DFT results

Within PBEsol, Ni3SO6 (space group R3) is found to have a hole effective mass (harmonic mean over directions) of 2.347 m_e and a maximum spin magnetic moment on a single atom of 1.394 μB. InGa₂AsSb₂ (space group Cm) (+0.8% uniaxial strain along [100]) was studied in MACE-MPA-0+D3(BJ) (machine-learned potential), where its mean atomic volume equals 28.7 Å^3/atom. Co₂P (dicobalt phosphide) (space group Fm3̄m) was studied in PBE, where its calculated band gap equals 0.00 eV. Within rev-vdW-DF2, the lead tin oxide PbSn₅O₆ (space group P4mm) (+3% biaxial strain in the (001) plane, other dimensions held) is found to have an E_strain of 15.03 meV atom⁻¹ and an average in-plane stress (tensile positive) of 4.347 GPa. Within PBE, the Ta-W-Mo compound Ta₂W₂Mo (space group I4mm) (+2% biaxial strain in the (001) plane) is found to have a strain along the (001) plane normal of -1.523 %. double perovskite Ba₂NiMoO₆ (space group Fm3̄m) was studied in r2SCAN (remark: not the ground state), where its frequency of the lowest Γ-point optical mode (negative values denote imaginary frequencies) equals 124.8 1/cm. C15 LaNi2 (space group Fd-3m) (-4.5% biaxial strain in the (001) plane, other dimensions held) was studied in PBE, where its average nearest-neighbour interatomic distance equals 2.638 Å, its smallest first-neighbour distance of nickel equals 2.490 Å and its longest Ni bond length in the first coordination shell equals 2.550 Å. Within PET-OMAD-S (machine-learned potential), the yttrium scandium indium nitride YScIn₂N₄ (space group Cm) is found to have a mean atomic volume of 12.7 Å^3/atom. Within LDA, FeBN₂ (space group P6̄m2) (remark: without LO-TO splitting) is found to have a highest phonon wavenumber at q = 0 (without LO–TO splitting) of 1194 1/cm. Within RPBE, Sb₂TaOsO₈ (space group I4̄) is found to have a magnetization M of 0.06 μB/atom. AlB₆N₄P₃ (space group Cm) was studied in PBEsol, where its cell length a equals 8.992 Å, its lattice constant b equals 2.600 Å, its length of lattice vector c equals 10.42 Å, its crystal density equals 3.311 g/cm³, its average nearest-neighbour interatomic distance equals 1.706 Å and its lattice angle β of the conventional cell equals 97.35 °. Within PBEsol, a sheet of WMoO6 (+1% uniaxial strain in its plane, at right angles to a shortest lattice vector) (remark: doubtful) is found to have an IP of 8.64 eV. Within PBEsol, MgCdZnS3 (space group P3m1) is found to have an effective mass of electrons of 0.24 m_e. Ga4P2AsSb (space group Pmm2) was studied in PBE, where its mean atomic volume equals 23.7 Å^3/atom. Bi₂SeTe₂ (space group R3m) was studied in PBE+D3(BJ), where its calculated band gap equals 0.37 eV. Experiment gives Bi2SeTe2 (R-3m) a band gap of 0.3 eV (n-type). Within MACE-MPA-0 (machine-learned potential), TiSiC₂ (space group P3m1) (-2% uniaxial strain along [0001]) is found to have an E_strain of 3.517 meV atom⁻¹ and an applied uniaxial stress (σ > 0 for tension) of -4.641 GPa. Within TPSS, NiGe (nickel germanide) (space group Pm3̄m) (remark: without LO-TO splitting) is found to have a highest phonon wavenumber at q = 0 (without LO–TO splitting) of 160 1/cm. Co2ZrSi2 (space group I4/mmm) was studied in PBEsol, where its cell length a equals 3.705 Å, its length of lattice vector c equals 9.584 Å, its crystal density equals 6.698 g/cm³, its average nearest-neighbour interatomic distance equals 2.350 Å, its smallest first-neighbour distance of silicon equals 2.221 Å and its longest Si bond length in the first coordination shell equals 2.342 Å. Within PBE, the lithium gold bromide Li₃AuBr₄ (space group I4/mmm) is found to have a frequency of the lowest Γ-point optical mode (negative values denote imaginary frequencies) of 27.99 1/cm. the yttrium gallium aluminum nitride YGa₂Al₃N₆ (space group P3m1) was studied in PBEsol, where its hole effective mass (harmonic mean over directions) equals 0.978 m_e. CaMgAsI (space group Pmm2) (+1.5% biaxial strain in the (001) plane) was studied in PBEsol, where its mean atomic volume equals 36.1 Å^3/atom. Within GW (G₀W₀@PBE), half-Heusler TiCoAs (+4.5% shear strain between [001] and [110]) is found to have a calculated band gap of 1.60 eV. Within r2SCAN, the magnesium tin antimonide MgSnSb₂ (space group R3m) is found to have an E_f of -0.16 eV per atom. Nb₂CN (space group Pmmn) was studied in PBEsol, where its longest Nb bond length in the first coordination shell equals 2.254 Å. Within HSE06, the magnesium cadmium zinc selenide MgCd₂ZnSe₄ (space group R3m) is found to have a calculated Eg (direct) of 1.962 eV. gallium-II (space group I4̄3d) was studied in r2SCAN, where its mean atomic volume equals 17.8 Å^3/atom. Measurements on Ga (Cmcm) find a volume of 18.63 Å³/atom (220 K, diffraction). Y2O2Te (space group I4/mmm) (+2% biaxial strain in the (001) plane, other dimensions held) was studied in GW (G₀W₀@PBE), where its calculated Eg (direct) equals 3.224 eV. Ge₃Si₅ (space group P3m1) (-1% biaxial strain in the (0001) plane) was studied in GFN1-xTB (tight binding), where its frequency of the lowest Γ-point optical mode (negative values denote imaginary frequencies) equals 53.09 1/cm. MgGeNSb (space group P3m1) was studied in MACE-MPA-0 (machine-learned potential), where its elastic stiffness c44 equals 17.85 GPa and its Poisson's ratio (Voigt–Reuss–Hill average) equals 0.287. the hafnium zirconium silicide Hf₃Zr₅Si₈ (space group Pm) was studied in rVV10, where its N(E) within ~0.4 eV of EF equals 0.306 states/eV per atom. Within rev-vdW-DF2, NiP2TiSe6 (space group C2) is found to have a mean atomic volume of 22.7 Å^3/atom. ScInSi₂O₇ (space group C2) was studied in PBEsol, where its effective mass of electrons equals 0.52 m_e.